{"formula": "MnGeS2", "sg": "C2/m", "case": "-1.5% equibiaxial strain in (001)", "xc": "LDA+U", "max. atomic spin moment m_s [μ_B]": 4.364}
{"formula": "NbRu2Al", "sg": "P4/mmm", "case": "[110], [001] shear strain component = +6.75%", "xc": "DFT-r2SCAN", "density of electronic states g(E) within roughly 0.2 eV on either side of the Fermi level [states/eV per atom]": 0.294, "⟨v_F⟩ [10⁵ m/s]": 4.206, "strain energy E_s [meV atom⁻¹]": 22.53, "shearing stress [GPa]": 7.322}
{"formula": "PbSrNb2O6", "sg": "I-42m", "xc": "DFT-r2SCAN", "enthalpy of formation [eV/atom]": -2.64}
{"formula": "GaAlAsSb", "sg": "P3m1", "case": "under uniaxial strain of +1.6% in the [0001] direction", "xc": "PBE+D3(BJ)", "V/N [Å³ per atom]": 26.0}
{"formula": "SnSTe", "sg": "R3m", "xc": "SCAN", "density of electronic states g(E) within roughly 0.2 eV on either side of the Fermi level [states/eV per atom]": 0.619, "⟨v_F⟩ [10⁵ m/s]": 5.880}
{"formula": "Al3PAsSb", "sg": "P3m1", "xc": "DFT-PBEsol", "electron effective mass [m_0]": 0.33}
{"formula": "MgZnSSe", "sg": "P3m1", "xc": "DFT-PBE", "electron effective mass [m_0]": 0.16}
{"formula": "MgAgAs-type TiPtGe", "xc": "LDA (VWN)", "theoretical smallest direct gap [eV]": 1.781}
{"formula": "rutile VO2", "sg": "P42/mnm", "case": "spins ferromagnetic", "xc": "DFT-PBEsol", "density of electronic states g(E) within roughly 0.4 eV on either side of the Fermi level [states/eV per atom]": 0.538, "spin polarization P close to the Fermi level [%]": 71.36, "max. atomic spin moment m_s [μ_B]": 1.015}
{"formula": "CrTe2 (chromium ditelluride)", "sg": "Pa-3", "xc": "DFT (LDA)", "density of electronic states g(E) within roughly 0.4 eV on either side of the Fermi level [states/eV per atom]": 0.628, "spin polarization P close to the Fermi level [%]": -18.61, "max. atomic spin moment m_s [μ_B]": 2.504}
{"formula": "fcc cobalt", "xc": "DFT-r2SCAN", "V/N [Å³ per atom]": 10.8, "expt.": "volume = 11.17 Å³/atom (diffraction)"}
{"formula": "InAlN2", "sg": "P-6m2", "xc": "DFT-r2SCAN", "a [Å]": 3.557, "lattice constant c [Å]": 4.603, "volumetric mass density [g/cc]": 5.589, "nearest-neighbor distance averaged over all atoms [Å]": 2.054}
{"formula": "TaTi3Si4", "sg": "Pm", "xc": "DFT-PBE", "density of electronic states g(E) within roughly 0.2 eV on either side of the Fermi level [states/eV per atom]": 0.476}
{"formula": "RbGaCuAs2", "sg": "P-4m2", "case": "at a pressure of 6 GPa", "xc": "DFT (LDA)", "ΔV/V [%]": -10.91}
{"formula": "AgGaO2 (silver gallium oxide)", "sg": "I-42d", "xc": "MACE-MPA-0 (machine-learned potential)", "c44 [GPa]": 13.58, "Poisson's ratio (Voigt–Reuss–Hill average)": 0.430}
{"formula": "GeSiC2", "sg": "R3m", "xc": "DFT-PBEsol", "remark": "without LO-TO splitting", "highest Γ-point phonon frequency [cm⁻¹]": 806}
{"formula": "NbSe2 (niobium diselenide)", "case": "free-standing 2D crystal, isotropic in-plane strain of +1.2%", "xc": "DFT-PBE", "density of electronic states g(E) within roughly 0.2 eV on either side of the Fermi level [states/eV per atom]": 0.932, "strain energy E_s [meV atom⁻¹]": 3.859, "mean in-plane stress (σ_xx + σ_yy)/2 (negative in compression) [N/m]": 1.370}
{"formula": "BeY3PS4", "sg": "P-43m", "case": "-3% biaxial strain in the (001) plane", "xc": "DFT-PBE", "V/N [Å³ per atom]": 21.9}
{"formula": "SnPbSe2", "sg": "R-3m", "case": "-1.2% equibiaxial strain in (10-10)", "xc": "DFT-PBE", "remark": "without LO-TO splitting", "highest Γ-point phonon frequency [cm⁻¹]": 139}
{"formula": "SnGe3", "sg": "Cm", "xc": "SevenNet-l3i5 (machine-learned potential)", "V/N [Å³ per atom]": 26.7}
{"formula": "GeBi2Sb2Se7", "sg": "P3m1", "xc": "vdW-DF-cx", "theoretical smallest direct gap [eV]": 0.190}
{"formula": "B4NP2As", "sg": "Amm2", "case": "at a pressure of 8 GPa", "xc": "PET-OMat-S (machine-learned potential)", "V/N [Å³ per atom]": 10.4}
{"formula": "Hf3TiSe8", "case": "free-standing 2D crystal, uniaxial ΔL/L_0 = -0.5% along the in-plane direction orthogonal to a shortest lattice vector", "xc": "rev-vdW-DF2", "strain energy E_s [meV atom⁻¹]": 0.267, "uniaxial stress (tension positive) [N/m]": -0.399}
{"formula": "CoNi2Pd", "sg": "Cmmm", "xc": "MACE-MPA-0 (machine-learned potential)", "V/N [Å³ per atom]": 12.2}
{"formula": "CdZn3S2Se2", "sg": "P3m1", "case": "under uniaxial strain of -2.4% in the [1-100] direction", "xc": "Stillinger-Weber (force field)", "strain energy E_s [meV atom⁻¹]": 3.483, "applied uniaxial stress (σ > 0 for tension) [GPa]": -2.055}
{"formula": "RuCo2Cu", "sg": "C2/m", "xc": "DFT (LDA)", "remark": "not the ground state", "net magnetization [μB per atom]": 0.37}
{"formula": "w-boron nitride", "case": "under uniaxial strain of +0.5% in the [0001] direction", "xc": "PBE+D3(BJ)", "lowest zone-center optical phonon frequency (negative if imaginary) [cm⁻¹]": 472.6, "average high-frequency dielectric constant": 4.615, "expt.": "unstrained BN (phase not stated): electronic permittivity = 4.5"}
{"formula": "CoVAs2", "sg": "Pmn21", "xc": "DFT-r2SCAN", "remark": "doubtful: it includes the strain energy of another functional's geometry", "enthalpy of formation [eV/atom]": -0.41}
{"formula": "SrBrI", "case": "free-standing 2D crystal", "xc": "HSE06@PBE", "remark": "doubtful", "VBM depth below vacuum [eV]": 7.33}
{"formula": "Bi3SbTe6", "sg": "Pm", "case": "+4.5% biaxial strain in the (001) plane, other dimensions held", "xc": "PBE+D3(BJ)", "average in-plane stress (tensile positive) [GPa]": 3.403}
{"formula": "BiOF (bismuth oxyfluoride)", "sg": "R-3m", "xc": "DFT-r2SCAN", "enthalpy of formation [eV/atom]": -1.95}
{"formula": "Li7TaO6", "sg": "R3", "case": "under uniaxial strain of +3% in the [0001] direction", "xc": "DFT (LDA)", "V/N [Å³ per atom]": 8.9}